formula  symmetry  case  measured  method  remark  result
La<sub>8</sub>GeSe<sub>4</sub>S<sub>3</sub>  No. 166  neutral V<sub>Se</sub> (site 1 of 2), 32-atom cell, chemical potentials of the pure elements  -  HSE06  doubtful: it includes the strain energy of another functional's geometry  formation energy 4.37 eV
Li<sub>2</sub>TeF<sub>6</sub>  No. 149  -  -  WC  -  mean atomic volume 12.4 Å3/atom
YTi<sub>2</sub>Al<sub>4</sub> (100) surface  No. 139  d<sub>slab</sub> = 10.3 Å  -  PBEsol  -  surface formation energy 1.85 J/m^2
Ti<sub>3</sub>NbCo<sub>8</sub>Al<sub>4</sub>  No. 221  -  -  PBEsol+DMFT  -  maximum long-time d-shell magnetic moment in the paramagnetic phase 0.406 Bohr magnetons; largest instantaneous d-shell magnetic moment 1.702 Bohr magnetons; QP mass enhancement 1.748
LiBa<sub>5</sub>Nb<sub>4</sub>O<sub>15</sub>  No. 166  -  -  PBEsol  -  density of electronic states g(E) within roughly 0.4 eV on either side of the Fermi level 0.145 states/eV per atom
Co<sub>2</sub>ZnSi  -  (110) thin film, film thickness ~11 Å, plane indexed on the ordered lattice, Ir replacing the outermost Co atoms  -  PBEsol  -  density of electronic states g(E) within roughly 0.2 eV on either side of the Fermi level 0.545 states/eV per atom
HfCrP  No. 189  -  -  WC  -  density of electronic states g(E) within roughly 0.4 eV on either side of the Fermi level 0.657 states/eV per atom
RuIr<sub>2</sub>Cu<sub>2</sub>Al<sub>4</sub>  No. 5  Co<sub>Ru</sub>, 1 of 4 replaced  -  r²SCAN  -  density of electronic states g(E) within roughly 0.4 eV on either side of the Fermi level 0.578 states/eV per atom; spin polarization near E<sub>F</sub> -8.85 %; net μ<sub>spin</sub> per cell 3.797 Bohr magnetons; maximum local spin moment 1.677 Bohr magnetons
B11 TiAu  No. 129  Co<sub>Ti</sub>, 1 of 16 replaced  -  PBEsol  -  substitutional energy 1.56 eV
Mg<sub>4</sub>IrRhGe<sub>2</sub>  No. 187  Al<sub>Ge</sub> (next to 3 Ir), 1 of 8 replaced  -  r2SCAN+SOC  -  density of electronic states g(E) within roughly 0.4 eV on either side of the Fermi level 0.323 states/eV per atom
AgGaGeSe<sub>4</sub>  No. 82  -  Ag0.5Ga0.5Ge0.5Se2 (alloy, I-42d): band gap = 1.85 eV (optical absorption)  PBEsol+U  -  calculated widest band gap in the vicinity of the Fermi level 1.100 eV; calculated HOMO-LUMO energy gap ΔE<sub>HL</sub> 1.100 eV
K<sub>3</sub>ReC<sub>4</sub>N<sub>4</sub>O<sub>2</sub>  No. 2  Ga<sub>C</sub> (site 1 of 2), 1 of 8 replaced  -  HSE06  -  calculated HOMO-LUMO energy gap ΔE<sub>HL</sub> 2.351 eV; net μ<sub>spin</sub> per cell 1 Bohr magnetons; maximum local spin moment 0.649 Bohr magnetons
Hf<sub>3</sub>ZrS<sub>4</sub>Se<sub>4</sub>  No. 10  neutral Zr<sub>i</sub>, 24-atom cell, chemical potentials of the pure elements  -  TM  doubtful: it includes the strain energy of another functional's geometry  formation energy -1.69 eV
FeIr<sub>3</sub>  No. 221  Rh<sub>Ir</sub>, 1 of 24 replaced  -  MACE-MPA-0 (machine-learned potential)  -  substitutional energy -0.07 eV
La<sub>2</sub>IrPd<sub>3</sub>Ga<sub>4</sub>  No. 115  -  -  r²SCAN  -  cell length a 4.349 Å; c 10.23 Å
Zr2Co2Sn  Cmmm  (100) surface, 3.9 Å film  -  r²SCAN  -  density of electronic states g(E) within roughly 0.2 eV on either side of the Fermi level 0.860 states/eV per atom